DFT results

Compound & Symmetry & Case & expt. & Functional & Remark & Result \\
\hline
Cu3AsSe3S & R3m & on the lattice of Cu3TaSe3S & - & PBEsol & - & average distance from each atom to its closest neighbor 2.384 Å; avg. NN distance at the As site (4 neighbors) 2.412 Å \\
WSO$_6$ & - & 2D sheet & - & PBEsol & - & average distance from each atom to its closest neighbor 1.717 Å; out-of-plane distance between the outermost atoms 6.866 Å; length of lattice vector a 3.547 Å; lattice parameter b 3.550 Å; avg. 1NN shell distance (S site) 1.419 Å \\
hcp Ru & P6$_3$/mmc & -1.5% biaxial strain in the (10-10) plane & - & PBE & - & DOS near E$_F$ (about ±0.2 eV) 0.786 states/eV per atom; average electron speed at the Fermi level 6.854 10⁵ m/s; strain-induced change in total energy 13.58 meV/atom; average in-plane stress (tensile positive) -10.49 GPa \\
YCl3 & - & sheet, -1.5% biaxial strain in its plane & - & PBE & without LO-TO splitting & maximum zone-center phonon frequency (no LO-TO splitting) 306 cm^-1 \\
ZrW$_3$TiC$_5$ & R3m & - & - & optB88-vdW & - & DOS near E$_F$ (about ±0.2 eV) 0.441 states/eV per atom \\
Cu$_2$GeSe$_3$ & Cm & - & Cu2GeSe3 (Imm2): density 5.57 g/cm³ & PBEsol & - & density ρ 5.621 g/cm³; average distance from each atom to its closest neighbor 2.371 Å; length of lattice vector a 6.869 Å; lattice parameter b 11.82 Å; unit-cell edge length c 6.755 Å; lattice angle β of the conventional cell 109.8 deg \\
CoPtNi6 & P4/mmm & - & - & EAM (force field) & without LO-TO splitting & maximum zone-center phonon frequency (no LO-TO splitting) 308 cm^-1 \\
MnFe2Ge & Fm-3m & - & MnFe2Ge (alloy, P63/mmc): saturation moment per atom 1.375 μB (saturation magnetization) & r2SCAN & - & magnetic moment per atom 1.4 μB per atom \\